How well do first-principles methods describe C8H10Cl2O2Ru (P-1)?

### Volume
| source | value | notes |
|---|---|---|
| r2SCAN+rVV10 | 9.94 Å³/atom | calculated |
| measured | 10.18 Å³/atom | 150 K, diffraction |